* GdBN2 (R-3c): r2SCAN E_f -1.59 eV per atom
* lanthanum silver fluoride LaAg5F8 (I-4m2): HSEsol E_f -1.94 eV per atom
* Hf24Ge24N (Pm), no spin: r2SCAN E_f -0.67 eV per atom
* manganese boride Mn5B6 (Cmmm): r2SCAN+rVV10 E_f -0.44 eV per atom
* neodymium palladium sulfide NdPd3S4 (Pm-3n): r2SCAN E_f -1.07 eV per atom
* pyrochlore yttrium dititanate (Fd-3m): r2SCAN E_f -3.65 eV per atom [experimental value: formation enthalpy -3870 kJ/mol (powder, 298.15 K, oxide melt solution calorimetry)]
* barium neodymium sulfide BaNd2S4 (Pnma): HSE06 E_f -2.35 eV per atom
* NaGeTaO5 (C2/c): r2SCAN E_f -2.50 eV per atom
* NbS2 (P63/mmc): r2SCAN+rVV10 E_f -1.21 eV per atom [experimental value: NbS2 (phase not stated): formation enthalpy -356 kJ/mol (298.15 K)]
* europium hydride Eu2H5 (I4_1/amd): r2SCAN E_f -0.60 eV per atom
* LaGd7Ni8O16 (P-1): HSE06 E_f -2.47 eV per atom
* manganese iron germanide MnFe2Ge3 (Cmmm): r2SCAN E_f -0.04 eV per atom
* potassium iron molybdenum oxide KFeMo2O8 (P-3m1): r2SCAN+U E_f -1.98 eV per atom
* Hf2Nb2C3 (R-3m): PBEsol E_f -0.80 eV per atom
* Cu13Ge2 (P-1): r2SCAN E_f 0.02 eV per atom
* lanthanum aluminum germanide LaAl3Ge3 (P6_3/mmc): r2SCAN E_f -0.35 eV per atom